| crystal | symmetry | case | functional | remark | calculated energy band gap [eV] | experiment |
|---|---|---|---|---|---|---|
| Br4I3Cl | Imm2 | - | DD-PBE0 | - | 1.99 | - |
| (010)-oriented Sr2Bi2O2Te3 surface | C2/m | film 6.4 angstroms in thickness | r2SCAN+D4 | - | 0.00 | - |
| HfZr4Ag | P4/mmm | - | OFR2 | - | 0.00 | - |
| (100)-oriented CeRuAsO surface | P4/nmm | film 8.1 angstroms in thickness | DFT (PBEsol) | - | 0.00 | - |
| HgGeS | - | (11-20)-oriented slab, ~9 Å thick, outermost Ge replaced by Sn | r2SCAN meta-GGA | - | 0.76 | - |
| (001)-oriented TaPt2Pd surface | Pmmn | film 14.5 angstroms in thickness | HISS | - | 0.00 | - |
| (010)-oriented CsK2Br3 surface | Immm | film 6.9 angstroms in thickness | HISS | - | 5.87 | - |
| ZnCdSn2Sb4 | I-4 | - | PBE0 | - | 0.87 | - |
| (11-20)-oriented BaLaNi2As2 surface | P-3m1 | film 8.2 angstroms in thickness | HSE06 hybrid DFT | - | 0.00 | - |
| MgZn4Cd3S2Se2Te4 | P1 | - | MN15 | - | 3.01 | - |
| (110)-oriented PtAu3 surface | P4/mmm | film 8.1 angstroms in thickness | HSE06 hybrid DFT | - | 0.00 | - |
| (110)-oriented Ti2GeSi3 surface | Pmm2 | film 9.0 angstroms in thickness | optPBE-vdW | - | 0.00 | - |
| Al2VO5 | Cmcm | (001) surface, 9.6 Å film | HSE06 hybrid DFT | - | 3.43 | - |
| Y3Cu4Si2 | C2/m | (110) surface, 7.6 Å film | DFT-LDA | - | 0.00 | - |
| Pb2SSe | P4/nmm | (100) surface, 13.0 Å film | HSE06 hybrid DFT | - | 1.52 | bulk PbS0.5Se0.5 (alloy, Fm-3m): band gap = 0.33 eV (300 K) |
| LaSc5Zn4 | - | (101)-oriented slab, thickness ≈ 10 Å, indices referred to the ordered cell, Hf substituted for the outermost Sc | vdW-DF2 | - | 0.00 | - |
| (110)-oriented MgHfNiZn surface | F-43m | film 6.7 angstroms in thickness | HSE06 hybrid DFT | - | 0.00 | - |
| (100)-oriented RuIr5 surface | Cmmm | film 5.7 angstroms in thickness | r2SCAN meta-GGA | - | 0.00 | - |
| Y3CTe | Cmcm | - | HISS | - | 0.00 | - |
| (311)-oriented BaBi3 surface | Pm-3m | film 4.6 angstroms in thickness | HSE12s | - | 0.00 | - |
| AlB3N2P2 | Cm | - | GW (G₀W₀@PBEsol) | - | 2.46 | - |
| (100)-oriented NiCu2Al surface | I-4m2 | film 9.1 angstroms in thickness | WC | - | 0.00 | - |
| Na5AuBrCl3 | Cm | - | SOGGA | - | 2.78 | - |
| (110)-oriented Rh4Co surface | I4/m | film 4.2 angstroms in thickness | HISS | - | 0.00 | - |
| WMoCr | P3m1 | (11-20) surface, 4.3 Å film | HSEsol+SOC | - | 0.00 | - |
| HgVO3 | P-1 | nanosheet, layer count 2 | HSE06+D3(BJ) | - | 3.11 | - |
| SrCuAs | - | (11-20)-oriented slab, approximately 8 Å thick, indexed in the unit cell of the ordered structure | BLYP | doubtful: the gap is so narrow that the bands may be crossed or inverted | 0.14 | - |
| (010)-oriented Cu2CdGeS3Se surface | Cm | film 7.8 angstroms in thickness | HSE03 | - | 2.16 | - |
| (010)-oriented Ni2Zr2Ge3 surface | Cmcm | film 8.5 angstroms in thickness | DFT (PBEsol) | - | 0.00 | - |
| InAl4Sb5 | I-4m2 | (100) surface, 4.4 Å film | HISS+SOC | - | 1.97 | - |
| Sr2RhCuO6 | - | (100)-oriented slab, ~10 Å thick, outermost O replaced by C | HSE06 hybrid DFT | doubtful: the k-points may have missed a band edge, or a crossing of bands | 0.39 | - |
| (10-10)-oriented SrLa2 surface | P-3m1 | film 6.6 angstroms in thickness | HSE12s | - | 0.00 | - |